DFT results

Formula & Symmetry & Case & measured & Theory & Remark & Result \\
\hline
AgCuCoSn & Pmmm & - & - & SG4 & - & calculated band gap 0.00 eV \\
HfGeSn$_{2}$Se$_{8}$ & P$\bar{1}$ & constrained to the HfZrSn$_{2}$Se$_{8}$ lattice & - & r2SCAN+D3(BJ) & - & calculated band gap 0.00 eV \\
Ba$_{3}$Mg$_{6}$Pt$_{3}$Ag$_{2}$Au & Fmm2 & -3% biaxial strain parallel to (010) & - & r2SCAN+SOC & doubtful: the average over energy may be far from the value at the Fermi level itself, and can even change the other way & density of electronic states g(E) within roughly 0.4 eV on either side of the Fermi level 0.425 states/eV per atom \\
SnPt$_{2}$Se$_{6}$ & C2/m & uniaxial strain ∥ [010]: +1%, transverse dimensions constant & - & rev-vdW-DF2 & - & harmonic mean of the directional hole effective masses 0.346 m₀; E$_{strained}$ − E$_{unstrained}$ 0.892 meV per atom; uniaxial stress (tension positive) 1.267 GPa \\
NiFe3O6 & Cmmm & -3% uniaxial strain along [001] & - & r2SCAN & - & net spin moment 0.52 Bohr magnetons per atom \\
B$_{3}$P$_{2}$As & P3m1 & - & - & r2SCAN & - & atomic volume 12.3 Å3/atom \\
NiAg$_{2}$Cu$_{2}$Ir$_{2}$ & P1 & ordered P1 structure with 46% unlike-atom pairs & - & PBEsol & - & density of electronic states g(E) within roughly 0.4 eV on either side of the Fermi level 0.881 states/eV per atom; energy per atom referenced to the Cm-ordered phase with 82% unlike pairs -104.3 meV per atom \\
L21 InMnAu$_{2}$ & - & - & - & PBEsol & - & atomic volume 17.3 Å3/atom \\
TaNbHf2Se6Te2 & P3m1 & - & - & r2SCAN+rVV10 & - & atomic volume 24.9 Å3/atom \\
C14H10N2 & P21/c & at 2 GPa & C14H10N2 (P21/c) at ambient pressure: volume 9.51 Å³/atom (296 K, diffraction) & PBEsol+D3 & - & atomic volume 7.8 Å3/atom \\
SbAlCl$_{6}$ & C2/m & -1% biaxial strain parallel to (010) & - & PBEsol+D3 & - & calculated minimum vertical band gap 3.524 eV \\
Zr2AuAl & I4/mmm & - & - & MACE-MPA-0 (machine-learned potential) & - & lowest zone-center optical phonon frequency (negative if imaginary) 83.42 cm^-1 \\
C$_{6}$Br$_{6}$ & P2$_{1}$/c & biaxially strained by +1.5% in the (100) plane, cell otherwise fixed & - & r2SCAN+D3(BJ) & - & calculated minimum vertical band gap 2.686 eV \\
AgTe$_{2}$O$_{5}$ & C2/c & - & - & r2SCAN+D3(BJ) & - & density of electronic states g(E) within roughly 0.4 eV on either side of the Fermi level 0.245 states/eV per atom \\
HfW2AlC2 & P63/mmc & - & - & r2SCAN & - & density of electronic states g(E) within roughly 0.4 eV on either side of the Fermi level 0.426 states/eV per atom \\
V5Ni & P63/mmc & on the lattice of Ta5Ni & - & PBEsol & - & optical reflectivity at a wavelength of 589 nm 63.45 %; n at 589 nm 3.625; extinction coefficient at 589 nm 4.276; n at 193 nm 0.580; extinction coefficient at 193 nm 1.980 \\
Hf$_{2}$V$_{3}$Cu & R$\bar{3}$m & - & - & PET-OMat-S (machine-learned potential) & - & formation energy from the elements -0.02 eV atom⁻¹ \\
B2 IrAl & Pm$\bar{3}$m & uniaxial strain ∥ [110]: +3%, transverse dimensions constant & - & PBEsol & - & E$_{strained}$ − E$_{unstrained}$ 14.55 meV per atom; uniaxial stress (tension positive) 11.16 GPa \\
In$_{2}$O$_{3}$ & Cmc2$_{1}$ & - & In2O3 (bixbyite, Ia-3): band gap 2.9 eV & GW (G₀W₀@HSE06) & - & calculated band gap 3.45 eV \\
HgZn6S7 & R3m & - & - & PBEsol & - & formation energy from the elements -0.71 eV atom⁻¹ \\
SbTaO4 & Cmc21 & - & SbTaO4 (stibiotantalite, Pna21): density 7.583 g/cm³ (synthetic, calculated from X-ray cell) & r2SCAN & - & mass density 7.343 g/cm^3; mean distance to the closest neighbouring atom 1.958 Å; unit-cell parameter a 3.929 Å; cell length b 14.72 Å; unit-cell parameter c 5.735 Å; average Ta-site bond length (6 nearest neighbors) 1.996 Å \\
Rb$_{2}$Cu$_{2}$TiS$_{4}$ & P4$_{2}$/mcm & biaxially strained by +1% in the (001) plane, cell otherwise fixed & - & r2SCAN & - & harmonic mean of the directional hole effective masses 1.132 m₀; E$_{strained}$ − E$_{unstrained}$ 1.177 meV per atom; mean biaxial stress (tension positive) 0.946 GPa \\
PtAg$_{3}$Cu$_{4}$ & Pmm2 & - & - & PET-OMat-S (machine-learned potential) & without LO-TO splitting & top zone-centre optical mode 207 cm^-1 \\
Pb$_{5}$Mg$_{2}$Se$_{2}$Te$_{5}$ & R3m & - & - & r2SCAN & - & harmonic mean of the directional hole effective masses 0.204 m₀ \\